First-principles data

Formula & Space group & Case & Theory & Remark & Result & observed \\
\hline
Pd2TiO6 & C2/m, no. 12 & - & r2SCAN meta-GGA & - & ΔHf -1.4 eV per atom & - \\
NbAsO5 & P-1, no. 2 & - & HSE06 hybrid DFT & - & ΔHf -1.9 eV per atom & - \\
Li4In3AlGe4 & P-43m & carriers: holes & PBEsol, with the gap widened to HSE06's & - & electronic part of the relative permittivity after widening the bandgap to that of HSE06 20.7; static dielectric constant with the band gap corrected to the HSE06 value 26.0 & - \\
ordered Hf0.5Ti2.5N2 & C2/m, no. 12 & - & r2SCAN, for the best-conducting or the mean polarisation & above a zero of ε1 at 3.56 eV that is too damped to count & lowest plasmon energy ħω_p (highest-conductivity or averaged polarization) 16.12 eV & - \\
Fe4Co3 & I4/mmm, no. 139 & - & r2SCAN meta-GGA & - & incompressibility 198 GPa & - \\
Al2SnTe & I-42d & carriers: holes & PBEsol, with the gap widened to HSE06's & - & electronic part of the relative permittivity after widening the bandgap to that of HSE06 12.4; static dielectric constant with the band gap corrected to the HSE06 value 14.4 & - \\
MgSnAsP & I212121 & - & ensemble Monte Carlo (on r2SCAN's valleys corrected by HSE06) & - & transient electron drift velocity averaged over the initial 50 nm at 100 kV/cm 2.75 10⁷ cm/s; electron drift velocity vd at E = 100 kV/cm 0.68 10⁷ cm/s & - \\
K2SnSi3O9·H2O & P21/c, no. 14 & - & r2SCAN meta-GGA & - & volume 13 Å³/atom & - \\
BaZn4Se5 & P-4m2, no. 115 & - & r2SCAN+rVV10 & - & incompressibility 62 GPa & - \\
CaZr(AsO4)2 & I-4m2, no. 119 & - & r2SCAN meta-GGA & - & shear modulus G 66 GPa; tensile modulus 173 GPa & - \\
RbLuZnF6 & Imma, no. 74 & - & PBE0 & without LO-TO splitting & maximum zone-center phonon frequency (no LO-TO splitting) 542 cm-1 & - \\
WC-type ZrS & - & - & r2SCAN meta-GGA & - & magnetic moment 0.0 Bohr magnetons per atom & - \\
WZ AlAs & - & - & HSEsol & - & volume 23 Å³/atom & AlAs (F-43m): volume 22.67 Å³/atom (diffraction) \\
MgSc3CO3 & Pm-3m, no. 221 & - & r2SCAN meta-GGA & - & ΔHf -2.6 eV per atom & - \\
LaZnSbO & P4/nmm, no. 129 & carriers: both & HSE06 with spin-orbit coupling where it matters, over all directions & - & electron effective mass 0.19 m_e & - \\
Ca3Cd(O2)4 & R-3, no. 148 & - & r2SCAN meta-GGA & - & incompressibility 106 GPa & - \\